DFT results

1. FeNi2O4 (iron nickel oxide) (space group Fd-3m, No. 227), +1.6% biaxial strain in the (001) plane: PET-OMAD-S (machine-learned potential) volume 9.2 Å³ per atom
2. In5AlAs6 (indium aluminum arsenide) (space group Cm, No. 8): DFT (r2SCAN) volume 27.4 Å³ per atom
3. Co-Cu compound Co3Cu2 (space group P-3m1, No. 164): DFT-PBEsol volume 10.7 Å³ per atom
4. SnSi2 (tin silicide) (space group P6/mmm, No. 191): DFT-PBEsol volume 19.5 Å³ per atom
5. ordered GeSe0.5Te0.5 (space group Cm, No. 8): DFT (LDA) volume 23.2 Å³ per atom
6. Ta-Ni-Al compound TaNiAl2 (space group I-4m2, No. 119): DFT-PBEsol volume 14.4 Å³ per atom
7. In4Te2SeS (space group Fmm2), +2% biaxial strain in the (010) plane: DFT (LDA) volume 28.5 Å³ per atom
8. Au-In compound AuIn (space group P4/mmm, No. 123), +2% uniaxial strain along [001]: DFT-PBE volume 21.5 Å³ per atom
9. GeBiSbTe4 (space group P2, No. 3): SevenNet-l3i5 (machine-learned potential) volume 34.0 Å³ per atom
10. Ca-Hf-Fe compound CaHfFe4 (space group P-6m2, No. 187), spins ferromagnetic: DFT-PBEsol volume 14.2 Å³ per atom
11. ordered HgSe0.5Te0.5 (space group P3m1, No. 156): PET-OMat-S+D3(BJ) (machine-learned potential) volume 32.4 Å³ per atom
12. BiSbS3 (space group C2): DFT-PBE volume 28.9 Å³ per atom
13. GeCN2O (space group P2_1, No. 4): PET-MAD-S 1.6 (machine-learned potential) volume 9.5 Å³ per atom
14. ordered W0.25Mo0.75N (space group P-3m1, No. 164): DFT (LDA) volume 9.7 Å³ per atom
15. Ga3Al3As5Sb (space group P3m1, No. 156), +1% biaxial strain in the (0001) plane: PET-OMat-S (machine-learned potential) volume 25.0 Å³ per atom
16. BaSrTi2O6 (space group Fm-3m), +2.4% biaxial strain in the (001) plane: rigid-ion Morse (force field) volume 12.8 Å³ per atom
17. Na3YBr6 (sodium yttrium bromide) (space group Fm-3m, No. 225): PET-MAD-S 1.6 (machine-learned potential) volume 34.5 Å³ per atom
18. SrO (space group P4/nmm): PBE+D3(BJ) volume 16.8 Å³ per atom [experimental value: SrO (Fm-3m): volume 17.18 Å³/atom (diffraction)]
19. Y2InGaO6 (yttrium indium gallium oxide) (space group P-6m2, No. 187), at 6 GPa: DFT-PBEsol volume 12.7 Å³ per atom
20. AuC6 (gold carbide) (space group P6/mmm, No. 191), at 6 GPa: PET-OMAD-S (machine-learned potential) volume 10.6 Å³ per atom
21. HfPtSi (hafnium platinum silicide) (space group F-43m, No. 216), +2% uniaxial strain along [001]: rev-vdW-DF2 volume 18.8 Å³ per atom [experimental value: unstrained HfPtSi (Pnma): volume 15.91 Å³/atom (diffraction)]
22. Mo4Se5S3 (space group Cm), +1% uniaxial strain along [010]: DFT (LDA) volume 18.8 Å³ per atom
23. PtCo3GeSi3 (space group Pm, No. 6), +2.4% biaxial strain in the (001) plane: DFT-PBE volume 13.3 Å³ per atom
24. YGeSbTe4 (space group I-4m2, No. 119): DFT-PBEsol volume 31.2 Å³ per atom
25. CdF2 (cadmium fluoride) (space group P4_2/mnm, No. 136): PBEsol+D3(BJ) volume 15.2 Å³ per atom [experimental value: CdF2 (Fm-3m): volume 13.03 Å³/atom (diffraction)]
26. In2PAs (space group P3m1), P3m1 order with 25% unlike pairs: DFT-PBEsol volume 26.8 Å³ per atom
27. HfO2 (hafnium oxide) (space group Pa-3, No. 205): PET-OMat-S (machine-learned potential) volume 11.6 Å³ per atom [experimental value: HfO2 (P21/c): volume 11.53 Å³/atom (diffraction)]
28. CsInSeTe (space group Fmmm, No. 69): PET-OMAD-S (machine-learned potential) volume 35.2 Å³ per atom
29. SnSi3 (space group P3m1), at 2 GPa: PET-OMat-S (machine-learned potential) volume 23.3 Å³ per atom
30. Hf2MoTiO8 (space group Pm): DFT-PBEsol (remark: not the ground state) volume 10.8 Å³ per atom
31. Ba2ZrGeO6 (space group Amm2): r2SCAN+rVV10 volume 13.7 Å³ per atom
32. Nb-W compound Nb2W3 (space group Fmmm, No. 69), +3% biaxial strain in the (001) plane: DFT-PBEsol volume 16.8 Å³ per atom